disilicon carbide (P43212), (100) surface plane
functional: DFT-r2SCAN
remark: may be polar
γ_surf: 1.73 J m-2

delafossite AuAlO2 (R-3m)
functional: DFT-r2SCAN
mass density: 9.55 g/cm3
energy relative to competing phases: 15 meV per atom
crystal binding energy relative to isolated atoms: 5.26 eV/atom

AlTa4S8 (F-43m)
functional: r2SCAN+rVV10
ΔEf: -1.23 eV/atom

CdZn3Mn4S8 (P-4)
functional: DFT-r2SCAN
calculated band gap Eg: 2.65 eV

Fe2NiBe2Ga (P4/mmm)
functional: DFT-r2SCAN
bulk modulus B0: 153 GPa

MgZn4InAlO8 (Pm)
functional: r2SCAN, averaged at 300 K, over all directions
⟨mh*⟩: 2.09 m_e

Sn2O (Imma)
functional: DFT-r2SCAN
ΔEf: -0.56 eV/atom

MgZnS2 (P-4m2), (112) surface
functional: DFT-r2SCAN
ionization potential (IP): 6.50 eV

CaCu2NiV2O8(OH)2 (P21)
functional: DFT-r2SCAN
bulk modulus B0: 85 GPa

W2CuAl5 (P-4m2)
functional: DFT-r2SCAN
G-modulus: 116 GPa
E: 283 GPa

Mn2FeAg3 (P4/nmm)
functional: DFT-r2SCAN
G-modulus: 32 GPa
E: 87 GPa

Na6RhH8 (Fm-3m)
functional: DFT-r2SCAN
mass density: 2.10 g/cm3
energy relative to competing phases: 37 meV per atom
crystal binding energy relative to isolated atoms: 2.36 eV/atom
electronic DOS g(EF): 0.11 per eV per atom

Cu2CdSiTeSe3 (Cm)
functional: DFT-r2SCAN
G-modulus: 25 GPa
E: 67 GPa

AlSF (I-4m2)
functional: DFT-r2SCAN
G-modulus: 54 GPa
E: 138 GPa

CuBe2GaTe4 (I-4)
functional: r2SCAN+rVV10
mass density: 5.58 g/cm3
energy relative to competing phases: 13 meV per atom
crystal binding energy relative to isolated atoms: 3.48 eV/atom

Sr2Ti3SnO9 (Pm)
functional: DFT-r2SCAN
ΔEf: -3.11 eV/atom

BiGa2O6 (P42/mnm)
functional: r2SCAN, from the Fermi surface
mean intraband plasma frequency: 1.18 eV

BeSiSb2 (Pna21)
functional: a model fitted to full electron-phonon transport (PBEsol, on bands fitted to HSE06's, with spin-orbit coupling)
maximum p-type power factor (direction-averaged, from a model fitted to full matrix elements): 46 μW/(cm K²)

Ag3SnGe3SiP6 (Cm)
functional: r2SCAN+rVV10
mass density: 5.23 g/cm3
energy relative to competing phases: -1 meV per atom
crystal binding energy relative to isolated atoms: 3.76 eV/atom

Sc3Ru4Sn (Im-3m)
functional: Meep, on r2SCAN
ER of the wire-grid polarizer (WGP) at 365 nm: 59.8 dB
transmittance of the wire-grid polariser at a wavelength of 365 nm: 59 %

OsB2 (Pnma)
functional: DFT-HSE06
cell volume per atom: 9.1 Å3/atom
observed: OsB2 (Pmmn): volume 9.14 Å³/atom (diffraction)

CaLaTiMoO6 (P21)
functional: r2SCAN+U
cell volume per atom: 12.4 Å3/atom

Nb2V4O9 (P-3c1), gap: HSE06, wavelength: 589, thickness: 30
functional: r2SCAN+U
calculated Kane energy at the minimum direct band gap: 0.22 eV

Be6SiO8 (P-42m), temperature: 300
functional: DFT-HSE06
phonon thermal conductivity in the direction of highest conductivity at 300 K from HSE06 Boltzmann transport calculations: 108.79 W/(m·K)
mean phonon thermal conductivity κph at 300 K for isotopically pure material (Boltzmann transport, HSE06): 105.52 W/(m·K)
relative contribution of four-phonon processes to the scattering of heat-carrying modes at 300 K, from the Boltzmann transport equation with HSE06: 1.9 %
phonon mean free path at which the normalized cumulative κL reaches 0.5 (BTE with HSE06, T = 300 K): 102.2 nm
κL along a at 300 K (HSE06, BTE): 101.59 W/(m·K)
lattice contribution to the thermal conductivity along b at 300 K (Boltzmann transport, HSE06 hybrid functional): 101.59 W/(m·K)

ScCo2Si2 (I4/mmm)
functional: DFT-PBEsol
bulk modulus B0: 172 GPa

KNa4Ca4(AsO4)4F (P1)
functional: DFT-r2SCAN
degree of cancellation of the positive thermal expansivity contribution by negative-γ phonon modes at T = 300 K (r2SCAN meta-GGA): 1 %
orientationally averaged coefficient of linear thermal expansion αL at 300 K from fully quasiharmonic r²SCAN calculations: 19.2 ppm/°C
abs(mean αL − 17 × 10⁻⁶/K) at 300 K (r²SCAN): 0.3 ppm/°C

Mg4VO5 (I4/m)
functional: r2SCAN+U
mean free path at which the normalized cumulative κph reaches 0.5 at 300 K in r²SCAN+U BTE calculations: 71.1 nm
four-phonon contribution to the total scattering rate of heat-carrying phonons at 300 K (BTE, r2SCAN+U): 6.2 %

2H-molybdenum diselenide, temperature: 300
functional: r2SCAN+D4
largest principal value of the r2SCAN BTE lattice thermal conductivity tensor at 300 K: 51.16 W/(m·K)
isotope-pure κph at T = 300 K, averaged over directions (BTE, r2SCAN): 37.60 W/(m·K)
relative weight of four-phonon processes in the scattering of heat-conducting phonons at 300 K (r2SCAN Boltzmann transport): 4.2 %
r2SCAN BTE mean free path Λ50 at 50% thermal conductivity accumulation at 300 K: 143.9 nm
r2SCAN phonon thermal conductivity in the a direction at 300 K from Boltzmann transport theory: 51.16 W/(m·K)
b-axis κl at T = 300 K obtained by solving the BTE with the r²SCAN functional: 51.16 W/(m·K)
observed: thermal conductivity 30 W/(m K) (in the basal plane, 295 K, frequency-domain magneto-optical Kerr effect)

Sr3LuBi3 (P213), temperature: 300, mass of: Lu, mass: 138.9
functional: Boltzmann equation in r2SCAN+rVV10, with Lu's mass set to 138.9
relative coherence contribution to the lattice thermal conductivity at 300 K (BTE, r2SCAN, one element's mass changed): 26.28 %
four-phonon contribution to the total scattering rate of heat-carrying phonons at 300 K with one element's mass modified (BTE, r2SCAN): 11.9 %
κ-weighted median phonon MFP at 300 K with mass substitution on one element (Boltzmann transport, r2SCAN meta-GGA): 8.4 nm
κL along a at 300 K (BTE, r2SCAN, one element's mass modified): 0.65 W/(m·K)
κl,b (300 K, BTE, r2SCAN, mass substitution on one element): 0.65 W/(m·K)
κph ∥ c (300 K, phonon BTE, DFT-r2SCAN, modified mass for one element): 0.65 W/(m·K)

FeTe (Cmme), (001) surface
functional: DFT-r2SCAN
γ_surf: 0.05 J m-2

Zn(OH)2·H2O (Cc)
functional: DFT-r2SCAN
bulk modulus B0: 49 GPa

potassium perrhenate (I41/a), temperature: 300
functional: Boltzmann equation in PET-MAD, on a structure that the potential relaxed and DFT didn't
average κL at 300 K (MLIP, BTE): 0.96 W/(m·K)
largest eigenvalue of the κl tensor at 300 K (MLIP + BTE): 0.98 W/(m·K)
κL along the lowest-κ direction at 300 K (MLIP, BTE): 0.93 W/(m·K)
ratio of maximum to minimum directional lattice thermal conductivity at 300 K from the Boltzmann transport equation with a machine learning interatomic potential: 1.05
κL,avg (300 K, isotopically pure, BTE, MLIP): 0.96 W/(m·K)
mode-averaged relative phonon linewidth ⟨Γ/ω⟩ (MLFF + BTE, 300 K): 6.79 %